DFT results

BaGe3O9Sn (P-6c2, no. 188)
functional: r2SCAN
volume: 15.3 Å³/atom
experiment: volume = 15.04 Å³/atom (diffraction)

Ca43Sc6Al17 intermetallic (P1, no. 1)
functional: r2SCAN
volume: 31.2 Å³/atom

CsCuSnO3 (cesium copper tin oxide) (Cmcm, no. 63)
functional: r²SCAN+rVV10
volume: 20.2 Å³/atom

BiHfTaO6 (bismuth hafnium tantalum oxide) (P312, no. 149)
functional: r2SCAN
volume: 13.7 Å³/atom

Cd4Mg5P20PdSi10 (I-4, no. 82)
functional: r2SCAN
volume: 20.7 Å³/atom

Bi7Ni4PO24 (Pmm2)
functional: r²SCAN+U
volume: 12.1 Å³/atom

Zr4GaPbC2 (zirconium gallium lead carbide) (P-6m2, no. 187)
functional: r2SCAN
volume: 17.8 Å³/atom

Sn5O8 (tin oxide) (P21/c, no. 14)
functional: r²SCAN+rVV10
volume: 14.2 Å³/atom

GeSi7 (Pmma)
functional: r2SCAN
volume: 20.5 Å³/atom

C2Hf4N (C2/m, no. 12)
functional: r2SCAN
volume: 13.9 Å³/atom

CaBAsO5 (P31)
functional: r2SCAN
volume: 11.5 Å³/atom

HfGe2F8 (C2/m)
functional: r²SCAN+rVV10
volume: 15.0 Å³/atom

B2CdIr5MgNi (P2/m, no. 10)
functional: HSE06
volume: 12.9 Å³/atom

Pb2Gd22O35 (lead gadolinium oxide) (P2/m, no. 10)
functional: r2SCAN
volume: 14.9 Å³/atom

CaCdHf2O6 (R-3)
functional: HSE06
volume: 13.4 Å³/atom

Sc4Ir3Cd2 intermetallic (I4/mmm, no. 139)
functional: r2SCAN
volume: 18.3 Å³/atom